crystal & space group & method & atomic volume [A^3/atom] & experiment \\
\hline
B3 magnesium telluride & - & PBE & 34.4 & MgTe (P63mc): volume = 32.42 Å³/atom (diffraction) \\
Ag4SO & P-43m & PBEsol & 20.8 & - \\